DFT results

* Cu2HgSiSe2Te2 [Fmm2]: PET-MAD-S 1.6 (machine-learned potential) mean atomic volume 25.3 A^3/atom
* orthorhombic nickel monosilicide [Pnma]: r2SCAN mean atomic volume 11.9 A^3/atom [experiment: volume 12.15 Å³/atom (diffraction)]
* orthorhombic LaYSe₃ [Fdd2]: PBEsol mean atomic volume 30.9 A^3/atom
* C15 LaNi₂: HSE06 mean atomic volume 16.4 A^3/atom [experiment: volume 16.29 Å³/atom (diffraction)]
* tetragonal LaMo₂Si₂C [P4/mmm]: PBEsol mean atomic volume 16.0 A^3/atom
* LiCu3SSe [P3m1]: PET-OMAD-S (machine-learned potential) mean atomic volume 19.7 A^3/atom
* orthorhombic ordered Ba₃Si₀.₅Ge₀.₅O [Imm2], at 2 GPa: HISS mean atomic volume 29.4 A^3/atom
* LiMgAuSe2 [Pccm]: r2SCAN mean atomic volume 22.7 A^3/atom
* SrRuNi [Imma]: r2SCAN mean atomic volume 17.9 A^3/atom
* BaMg2O3 [Immm], +1.6% biaxial strain in the (100) plane: PBEsol mean atomic volume 13.3 A^3/atom
* orthorhombic Rb₂AgF₃ [Immm]: PBEsol mean atomic volume 19.1 A^3/atom
* tetragonal Zn₂SO [P-4m2]: PET-OMAD-S (machine-learned potential) mean atomic volume 15.1 A^3/atom